At the DFT (PBEsol) level, CdS₄Zn₃ (space group No. 160) (at a pressure of 3 GPa) (remark: without LO-TO splitting) shows a highest optical phonon frequency at Γ of 360 cm-1.
According to DFT (r2SCAN), Fe₃MnNi₂Pt₆ (space group No. 12) (remark: not the ground state) has a net magnetization of 1.51 μB/atom.
At the DFT (PBEsol) level, Ag₂Cd₂K₂S₃Se (space group No. 1) shows an effective mass of electrons of 0.42 m_0.
According to DFT (PBEsol), Ca₂IO₆Sc (space group No. 146) has a shear modulus (VRH average) of 54.91 GPa, a VRH Young's modulus of 144.5 GPa, a c11 of 242.8 GPa, a c12 of 119.0 GPa and a c13 of 98.28 GPa.
At the hybrid DFT (HSE06) level, CHf₃N₃Zr (space group No. 221) (+1.6% equibiaxial strain in (110), other strain components zero) shows a theoretical band gap of 0.00 eV.
At the HSE06+D3(BJ) level, NbS₂Te₂Zr (space group No. 8) shows an electronic DOS in a window of about ±0.2 eV centered on the Fermi energy of 0.377 states/eV per atom, a shear modulus (VRH average) of 33.60 GPa, a VRH Young's modulus of 80.40 GPa and a Hill-averaged Poisson ratio of 0.196.
According to DFT-LDA, Ca₂O₈SnTi₂ (space group No. 12) (remark: doubtful) has a mh* (harmonic average over directions) of 2.409 m_0.
At the r2SCAN+rVV10 level, Al2BiSbO8 (space group Cmmm) shows an effective mass of electrons of 0.24 m_0.
At the BLYP level, Al₃IrMo₃Rh (space group No. 156) (remark: doubtful: the average over energy may be far from the value at the Fermi level itself, and can even change the other way) shows an electronic DOS in a window of about ±0.2 eV centered on the Fermi energy of 0.562 states/eV per atom.
At the DFT-LDA level, BaCu2Al (space group R-3m) shows an electronic DOS in a window of about ±0.2 eV centered on the Fermi energy of 0.549 states/eV per atom and an average band velocity magnitude at EF of 5.476 10⁵ m/s.
According to HSE06+BSE, scheelite-type YVO4 (space group I41/a) (-2% biaxial strain in the (100) plane) has a lowest direct exciton binding energy of 0.910 eV, a first bright exciton energy EX of 3.716 eV and a real part of the complex refractive index at 589 nm with excitonic effects of 2.288. In experiments on unstrained YVO4 (zircon type, I41/amd), the refractive index is 1.98 (at 589 nm, synthetic).
According to DFT (r2SCAN), IrNb (space group No. 123) ((110) biaxial strain, ε = -1.6%) has a lattice constant a of 2.870 Å, a c-axis lattice parameter of 3.809 Å, a theoretical density of 15.10 g/cm3, an avg. NN distance rNN of 2.755 Å, a shortest Nb–neighbor distance in the first coordination shell of 2.755 Å and a distance from niobium to the furthest atom in its first coordination sphere of 2.870 Å. Experimentally, unstrained IrNb (L1_0, P4/mmm) has a density of 15.2 g/cm³. Experimentally, unstrained IrNb (P4/mmm) has a = 2.85, c = 3.861 Å (diffraction).
According to HSE06+BSE, LuScTa2O8 (space group C2) (on the lattice of YLuTa2O8) (remark: doubtful) has a lowest direct exciton binding energy of 0.636 eV, a first bright exciton energy EX of 4.947 eV and a real part of the complex refractive index at 589 nm with excitonic effects of 2.237.
At the DFT (r2SCAN) level, CdHg₄Mg₂S₇ (space group No. 160) shows a ΔHf of -0.72 eV per atom.
According to hybrid DFT (HSE06), CuNiRhTi (space group No. 47) (constrained to the HfRhNiCu lattice) (remark: without LO-TO splitting) has a highest optical phonon frequency at Γ of 218 cm-1.
At the r2SCAN+D3(BJ) level, SiTe₂ (space group No. 15) (remark: doubtful) shows a b-axis length of 9.640 Å.